Formula	Space group	System	Theory	Remark	Result	experimental value
L10 FeNi	-	(001) in-plane biaxial strain of -3%	DFT (PBE)	-	magnetic moment 1.5 μB per atom	unstrained Fe0.5Ni0.5 (alloy, Fm-3m): saturation moment per atom 1.65 μB (magnetisation)
ZnGeAs2	R3m, #160	-	HSE03	-	computed band gap 0.0 eV	ZnGeAs2 (I-42d): band gap 1.15 eV
SrCaNCl	R3m	+2.4% biaxial strain in the (0001) plane	DFT (PBE)	-	energy relative to the unstrained cell 9.121 meV/atom; mean in-plane stress, positive in tension 2.759 GPa	-
Ag2Mg	Immm, #71	-	DFT (PBE)	doubtful: it includes the strain energy of another functional's geometry	energy relative to the Fd-3m structure -89.62 meV/atom	-
InCu7O4	R-3m	at 2 GPa	DFT (PBE)	-	lattice constant a 6.241 Å; lattice constant c 15.08 Å; density 6.106 g/cm³; mean distance to the nearest neighbour 1.904 Å; shortest distance from Cu to its first shell of neighbours 1.802 Å; longest distance from Cu to its first shell of neighbours 1.910 Å	-
ZnS	P6_422, #181	-	DFT (PBE)	-	volume 18 Å³ per atom	ZnS (4-layer polytype, P63mc): volume 19.81 Å³/atom (diffraction)
TiV3O8	P2/m	+0.5% biaxial strain in the (001) plane	DFT-LDA	-	magnetic moment 0.2 μB per atom	-
Al3PAsSb	P3m1, #156	ε_[11-20] = -1%, uniaxial	DFT (PBEsol)	-	computed band gap 0.4 eV	-
trigonal Se	-	at 4.5 gigapascals	PBE+D3(BJ)	-	volume 22 Å³ per atom	Se (P3221) at ambient pressure: volume 27.10 Å³/atom (diffraction)
Ga5Cu3Eu2	P-4m2, #115	-	PBE+U	-	largest spin moment on one atom 6.720 μB	-
SiGe3	P-4m2	+2.4% biaxial strain in the (001) plane	GFN1-xTB (tight binding)	-	energy relative to the unstrained cell 8.948 meV/atom; mean in-plane stress, positive in tension 2.434 GPa	-
Hf2Ti2S7Se	Cm	-	DFT (PBEsol)	-	volume 21 Å³ per atom	-
GaIn3Se4	I-42m, #121	(001) in-plane biaxial strain of +1%	CHGNet 0.3.0 (machine-learned potential)	-	lowest optical phonon at the zone centre (negative if imaginary) -67.00 cm⁻¹	-
Mn2CaSe4	Fd-3m, #227	-	DFT (PBE)	-	density of states within about 0.4 eV of the Fermi level 0.499 states/eV per atom; spin polarisation near the Fermi level 92.82 %; largest spin moment on one atom 3.806 μB	-
VAsCl	-	nanosheet	DFT-LDA	-	magnetic moment 0.3 μB per atom	-
B2NAs	P-6m2, #187	-	rev-vdW-DF2	-	volume 15 Å³ per atom	-